DFT results

Formula, Space group, Case, Method, Remark, Highest Γ-point phonon frequency [cm-1], expt.
Al2AsSb, No. 115, "[110] axis strained by +2%, remaining dimensions unchanged", DFT-PBEsol, without LO-TO splitting, 348, -
wurtzite indium phosphide, -, uniaxial strain ε = +1.5% along [0001], DFT-PBE, without LO-TO splitting, 308, "unstrained InP (zinc blende, F-43m): highest zone-centre phonon 305 cm⁻¹ (single crystal, 300 K, Raman scattering)"
Bi6AlGa5, No. 156, -, PET-OMAD-S (machine-learned potential), without LO-TO splitting, 272, -
LaPbAgTeO6, No. 216, -, DFT-PBE, without LO-TO splitting, 638, -
InSbSeTe2, Cm, -, PET-OMat-S (machine-learned potential), without LO-TO splitting, 185, -
Ni2PI, No. 156, -, MACE-MPA-0 (machine-learned potential), doubtful: it relaxed to a cell whose proportions differ from the given one's by over 8%; without LO-TO splitting, 302, -
Sn2GeSi, No. 156, -, DFT-PBEsol, without LO-TO splitting, 336, -
ZrCa2TeO6, No. 12, -, SevenNet-l3i5 (machine-learned potential), without LO-TO splitting, 660, -
In2CTe, No. 160, "+2% (0001) biaxial strain, out-of-plane dimension fixed", MACE-MPA-0 (machine-learned potential), without LO-TO splitting, 444, -
willemite-II silicon nitride, -, -, PW91, without LO-TO splitting, 911, Si3N4 (P63/m): highest zone-centre phonon 1047 cm⁻¹ (Raman)
CdK2Se2O6, No. 166, "biaxial ε_∥ = -0.5%, (0001) plane", DFT-PBE, without LO-TO splitting, 778, -
SnSi4CGe4, No. 160, -, PET-OMat-S (machine-learned potential), without LO-TO splitting, 717, -
Ga2PAs, P-4m2, on the lattice of In2PAs, DFT-PBE, without LO-TO splitting, 246, -
zinc-blende mercury selenide, -, "+4.5% (001) biaxial strain, out-of-plane dimension fixed", PET-OMAD-S (machine-learned potential), without LO-TO splitting, 101, "unstrained HgSe (F-43m): highest zone-centre phonon 133 cm⁻¹ (90 K, Raman scattering)"
anatase TiO2, I41/amd, "-3% biaxial strain in the (100) plane, other dimensions held", GFN1-xTB (tight binding), without LO-TO splitting, 625, "unstrained TiO2 (anatase, I41/amd): highest zone-centre phonon 639 cm⁻¹ (powder, Raman)"
SnSiO4, No. 65, "biaxial ε_∥ = -0.8%, (100) plane", DFT (LDA), without LO-TO splitting, 864, -